Calculated properties

When triclinic Sn₈Se₅S₃ in P1, #1 is calculated with PET-OMAD-S (machine-learned potential) (remark: doubtful: it includes the strain energy of another functional's geometry), the formation enthalpy is -0.45 eV atom⁻¹.
We ran GGA-PBEsol on rhombohedral Na₅HCl₄ in R-3m, #166 and found that its formation enthalpy is -1.50 eV atom⁻¹.
When tetragonal Al₆Co₂Pt₂RhRu in I4mm, #107 is calculated with SevenNet-0 (machine-learned potential), the formation enthalpy is -0.88 eV atom⁻¹.
We ran PET-OMat-S (machine-learned potential) on tetragonal Pb₃NiSr in I4mm, #107 and found that its formation enthalpy is -0.22 eV atom⁻¹.
When rhombohedral perovskite AlBiO₃ is calculated with DFT-LDA (remark: doubtful: it includes the strain energy of another functional's geometry), the formation enthalpy is -2.29 eV atom⁻¹.
We ran GGA-PBEsol on tetragonal Zn₃Cu₂Ag in P4/mmm, #123 and found that its formation enthalpy is -0.09 eV atom⁻¹.
We ran MACE-MPA-0+D3(BJ) (machine-learned potential) on Rb4IrO4 in C2/m and found that its formation enthalpy is -1.36 eV atom⁻¹.
When tetragonal Ni₄SrP₂ in P4₂/mnm, #136 is calculated with PET-OMat-S (machine-learned potential), the formation enthalpy is -0.58 eV atom⁻¹.
When Rb6TeSF2 in Fm-3m is calculated with GGA-PBEsol, the formation enthalpy is -1.65 eV atom⁻¹.
When trigonal FeMgRbCsH₆ in P3m1, #156 is calculated with r²SCAN+rVV10, the formation enthalpy is -0.31 eV atom⁻¹.
We ran GGA-PBEsol on monoclinic In₃YLa₂SeS₅ in Cm, #8 and found that its formation enthalpy is -1.39 eV atom⁻¹.
We ran BEEF-vdW on orthorhombic Au₂YLaGe₂ in Imm2, #44 (remark: doubtful: it includes the strain energy of another functional's geometry) and found that its formation enthalpy is -0.76 eV atom⁻¹.
When orthorhombic PdIr₂Y₃ in Cmmm, #65 is calculated with PET-OMat-S (machine-learned potential), the formation enthalpy is -0.86 eV atom⁻¹.
When rhombohedral Au₃Mg₄As in R-3m, #166 is calculated with r²SCAN (remark: doubtful: it includes the strain energy of another functional's geometry), the formation enthalpy is -0.54 eV atom⁻¹.
We ran rSCAN on monoclinic Ga₂In₄PAs₅ in Pm, #6 (remark: doubtful: it includes the strain energy of another functional's geometry) and found that its formation enthalpy is -0.39 eV atom⁻¹.
We ran PET-MAD-S 1.6 (machine-learned potential) on tetragonal Al₄PtIr₃ in P4/mmm, #123 and found that its formation enthalpy is -1.02 eV atom⁻¹.
We ran r²SCAN on cubic Sn₃Fe₁₃ in Pm-3m, #221 and found that its formation enthalpy is 0.06 eV atom⁻¹.
We ran rVV10 on monoclinic Zr₂HfS₂TeSe₃ in Cm, #8 and found that its formation enthalpy is -1.35 eV atom⁻¹.
When triclinic Cd₄At₇Cl in P1, #1 is calculated with r²SCAN, the formation enthalpy is -0.89 eV atom⁻¹.
We ran r²SCAN on trigonal VSiGe in P3₂12, #153 and found that its formation enthalpy is -0.26 eV atom⁻¹.
We ran r²SCAN+D3(BJ) on tetragonal PbYb in P4/mmm, #123 (remark: doubtful: it includes the strain energy of another functional's geometry) and found that its formation enthalpy is -0.72 eV atom⁻¹. In the lab, it shows a formation enthalpy of -116.9 kJ/mol (298 K, Knudsen effusion mass spectrometry).
When triclinic HMnCl₃ in P-1, #2 is calculated with rVV10 (remark: not the ground state), the formation enthalpy is -0.96 eV atom⁻¹.
When tetragonal VNbTi₄Si₄ in P4/m, #83 is calculated with r²SCAN, the formation enthalpy is -0.77 eV atom⁻¹.
When monoclinic TiZr₅C₆ in C2/m, #12 is calculated with GGA-PBEsol, the formation enthalpy is -0.89 eV atom⁻¹.